Calculated properties

We ran PBEsol on YMn2B2 (yttrium manganese boride) (I4/mmm) and found that its calculated density is 6.35 g/cm^3 and its density of states at the Fermi level is 0.47 per eV per atom.

We ran r2SCAN on UIr3B2 (uranium iridium boride) (P6/mmm) (remark: the magnetic order is undecided) and found that its maximum local magnetic moment is 2.08 μ_B, its saturation magnetic polarisation Js is 0.00 T, its absolute value of the spin polarization at EF is 0.0 % and its energy change from FM to the most stable non-FM ordering is -1 meV per magnetic atom.

When Rb3Cu2Sn2Cl13 (Pmm2) is calculated with r2SCAN+rVV10, the ΔEf is -1.5 eV/atom.

We ran r2SCAN on Na2TiTeO6 (R3) and found that its calculated density is 4.26 g/cm^3, its E_hull (compound itself excluded from the hull) is -41 meV/atom and its cohesive energy (E_coh) is 4.74 eV/atom.

We ran PBE on the U-Pt compound UPt2 (Cmcm) and found that its volume per atom is 19 Å^3/atom. Experimentally, UPt2 (Cmcm) has a volume of 18.61 Å³/atom (diffraction).

When PbCu6O8 (Fm-3m) is calculated with r2SCAN, the volume per atom is 13 Å^3/atom.

When KHSO4 (P21/m) is calculated with r2SCAN+rVV10, the calculated density is 2.42 g/cm^3 and the cohesive energy (E_coh) is 4.23 eV/atom. Measurements on KHSO4 (rhombic, Pbca) find a density of 2.322 g/cm³ (specific gravity).

We ran r2SCAN+U on CsMn2F6 (cesium manganese fluoride) (Imma) and found that its calculated density is 3.97 g/cm^3 and its E_hull (compound itself excluded from the hull) is -11 meV/atom.

We ran r2SCAN on Rh11Pt7B2 (rhodium platinum boride) (Pm) and found that its calculated density is 15.35 g/cm^3, its E_hull (compound itself excluded from the hull) is 37 meV/atom, its cohesive energy (E_coh) is 5.69 eV/atom and its density of states at the Fermi level is 1.39 per eV per atom.

We ran DD-r2SCANH on Li5TiP3 (lithium titanium phosphide) (Imm2) and found that its computed bandgap energy is 2.2 eV.

When LiEuAs (lithium europium arsenide) (Pnma) is calculated with r2SCAN+rVV10, the B0 is 46 GPa.

When ZrIr3B2 (zirconium iridium boride) (P6/mmm) is calculated with r2SCAN, the net magnetic moment μ is 0.0 μB per atom.

When RbSb(BO3)2 (R-3m) is calculated with r2SCAN, the net magnetic moment μ is 0.0 μB per atom.

When RbInTe2 (rubidium indium telluride) (I4/mcm) is calculated with r2SCAN+rVV10, the calculated density is 5.27 g/cm^3, the E_hull (compound itself excluded from the hull) is -85 meV/atom and the cohesive energy (E_coh) is 3.02 eV/atom.

When the Cs-Sr-Bi compound CsSrBi (Pnma) is calculated with r2SCAN+rVV10, the calculated density is 5.25 g/cm^3, the E_hull (compound itself excluded from the hull) is -44 meV/atom and the cohesive energy (E_coh) is 2.66 eV/atom.

We ran HSE06 on Al(SO4)F (P212121) and found that its computed bandgap energy is 8.5 eV.

We ran HSE06 on Y3AgSiS7 (P63) and found that its computed bandgap energy is 2.8 eV.

When Cm2Mo3Si4 (P21/c) is calculated with r2SCAN, the volume per atom is 17 Å^3/atom.

When CsBH4 (F-43m) is calculated with r2SCAN, the volume per atom is 16 Å^3/atom.

We ran r2SCAN on BaMg2O3 (barium magnesium oxide) (I4/mmm) and found that its net magnetic moment μ is 0.0 μB per atom.

We ran PBE on the Ce-Ga compound CeGa2 (Fd-3m) and found that its calculated density is 7.49 g/cm^3, its E_hull (compound itself excluded from the hull) is 60 meV/atom, its cohesive energy (E_coh) is 3.74 eV/atom and its density of states at the Fermi level is 2.36 per eV per atom.

When NbI3Br (C2/m) is calculated with HSE06, the computed bandgap energy is 1.4 eV.

We ran G0W0@r2SCAN, before the exciton on CaO2 (calcium oxide) (Pa-3) and found that its computed Eg (G0W0, no excitonic correction) is 7.03 eV.

We ran PBE on U4As3 (I-43d) and found that its maximum local magnetic moment is 2.16 μ_B, its saturation magnetic polarisation Js is 0.80 T, its absolute value of the spin polarization at EF is 70 % and its energy change from FM to the most stable non-FM ordering is 24 meV per magnetic atom.